Simulation summary

As measured, BaZnBO3F (P-6) has an optical gap of 5.56 eV (UV cut-off). With RS-DDH, we obtain for BaZnBO3F (P-6) a computed Eg of 7.01 eV.
With DFT-r2SCAN, we obtain for HfNbAg (P4/nmm) a phonon-limited basal-plane resistivity at 300 K of 21.61 μΩ cm, a c-axis resistivity due to electron-phonon scattering at 300 K of 44.70 μΩ cm, an electron-phonon interaction constant lambda of 0.608 and an electron mean free path λ (300 K) of 4.349 nm.
Calculations on BaSm2O3 (P-3m1) with DFT-PBEsol yield a theoretical density of 8.097 g/cm3, an average nearest-neighbor distance of 2.486 Å, an a of 3.572 Å, a unit-cell parameter c of 9.022 Å and a mean distance between the samarium site and the 6 closest atoms of 2.462 Å.
Calculations on Ba3PtO4 (I4/mmm) (+0.5% biaxial strain in the (001) plane) with DFT (LDA) yield a computed Eg of 1.72 eV.
With HSE03, we obtain for Rb3AuI2 (Immm) a computed direct band gap of 3.737 eV, a reciprocal of the direction-averaged inverse hole effective mass of 2.914 m_0, a G_VRH of 4.95 GPa, a VRH Young's modulus of 12.66 GPa, an isotropic Poisson ratio (VRH) of 0.278 and an aggregate compressional wave velocity VP of 2.026 km s⁻¹.
With DFT-HSE06, we obtain for Ca2PtGaN (P4/mmm) a frequency of the lowest Γ-point optical mode (negative values denote imaginary frequencies) of -46.01 cm-1.
With DFT-PBEsol, we obtain for Sc3GaO (Pmmm) a bulk elastic modulus of 99 GPa.
Calculations on TiAlC2 (P3m1) (using the WAlC2 cell parameters) with LAK yield a net spin moment of 0.25 μ_B/atom.
Calculations on Pb4CGe3 (P-4m2) (+1.5% biaxial strain in the (001) plane) with DFT-HSE06 yield a cell volume per atom of 28.5 Å3/atom.
Calculations on HgScAu2Si2 (Amm2) with DFT-HSE06 yield a computed Eg of 0.00 eV.
Calculations on dolomite-type BaB2SnO6 with DFT-r2SCAN yield a cell volume per atom of 12.9 Å3/atom.
Calculations on VNi2Zn (P4/mmm) with DFT-HSE06 yield an elastic modulus C13 of 137.5 GPa, an elastic modulus C33 of 276.9 GPa, an elastic modulus C44 of 118.9 GPa, an isotropic Poisson ratio (VRH) of 0.297, an aggregate compressional wave velocity VP of 6.051 km s⁻¹ and a polycrystalline shear wave velocity of 3.249 km s⁻¹.
With DFT-HSE06, we obtain for Nb3B4 (Immm) a frequency of the lowest Γ-point optical mode (negative values denote imaginary frequencies) of 202.2 cm-1.
With DFT-PBEsol, we obtain for SnHfSi2O8 (P2/m) a formation energy from the elements of -2.62 eV/atom.
In the lab, MgO (magnesia, Fm-3m) shows a band gap of 7.8 eV. Calculations on magnesia (P42/mnm) with DFT-HSE06 yield a computed Eg of 5.02 eV.
Calculations on BaSrMnTeO6 (F-43m) with WC (remark: not the ground state; doubtful: it includes the strain energy of another functional's geometry) yield a ΔH_mix relative to Ba2MnTeO6 (Fm-3m) and Sr2MnTeO6 (Fm-3m) of 5.269 meV atom⁻¹.
Calculations on YLuRu4Ge2Si2 (Amm2) with rev-vdW-DF2 yield a cell volume per atom of 17.0 Å3/atom.
Calculations on Ga2Al3P4As (Imm2) (ε_biax = +1.2% in the (010) plane) with DFT-PBEsol yield a strain energy of 3.201 meV atom⁻¹ and a mean in-plane stress σ∥ (positive = tensile) of 2.035 GPa.
With DFT-r2SCAN, we obtain for Sr4As2ClBr (P2/m) (ε_biax = +1% in the (100) plane) a cell volume per atom of 32.7 Å3/atom.
Calculations on FrCs3At4 (Im-3m) with SCAN+rVV10 yield a cell volume per atom of 50.8 Å3/atom.
With r²SCAN+D3(BJ), we obtain for YZn2SbO6 (R3) a formation energy from the elements of -2.22 eV/atom.
Calculations on MnSn4 (Im-3m) with DFT (LDA) (remark: without LO-TO splitting) yield a maximum zone-center phonon frequency (no LO-TO splitting) of 234 cm-1.
Calculations on B6P2AsSb3 (P3m1) with DFT-r2SCAN (remark: doubtful: the gap is so narrow that the bands may be inverted) yield a reciprocal of the direction-averaged inverse hole effective mass of 0.296 m_0.
With DFT-PBEsol, we obtain for famatinite Cu3SbS4 (ε_biax = +0.8% in the (100) plane) a density of electronic states g(E) within roughly 0.2 eV on either side of the Fermi level of 0.273 states/eV per atom, a strain energy of 0.622 meV atom⁻¹ and a mean in-plane stress σ∥ (positive = tensile) of 0.648 GPa.
With HISS, we obtain for TiGaSi (Cmcm) a cell volume per atom of 14.6 Å3/atom.
With GFN1-xTB (tight binding), we obtain for SnSi7 (I-42m) a cell volume per atom of 22.9 Å3/atom.
Calculations on Zn5Si (P-62m) with DFT-r2SCAN yield a formation energy from the elements of 0.19 eV/atom.
With DFT-r2SCAN, we obtain for RaPbSO6 (P312) a formation energy from the elements of -1.40 eV/atom.
Calculations on BaBiO2I (I4mm) (strained +2.25% in shear between [100] and [001]) with SevenNet-0 (machine-learned potential) yield a strain energy of -0.050 meV atom⁻¹ and a shear stress τ of -0.023 GPa.
Calculations on Ba5PbSr2Ta4O18 (P-6) with DFT-r2SCAN yield a cell volume per atom of 16.4 Å3/atom.
Calculations on AgAlSnTe4 (I-4) with PET-OMat-S+D3(BJ) (machine-learned potential) yield an elastic modulus C44 of 22.29 GPa, an isotropic Poisson ratio (VRH) of 0.301, an aggregate compressional wave velocity VP of 2.890 km s⁻¹, a polycrystalline shear wave velocity of 1.542 km s⁻¹ and an elastic Debye temperature θD of 161.1 K.
Calculations on CdZn3S3Se (P3m1) with Stillinger-Weber (force field) yield an elastic modulus C44 of 33.48 GPa, an isotropic Poisson ratio (VRH) of 0.302, an aggregate compressional wave velocity VP of 5.256 km s⁻¹, a polycrystalline shear wave velocity of 2.798 km s⁻¹ and an elastic Debye temperature θD of 333.1 K.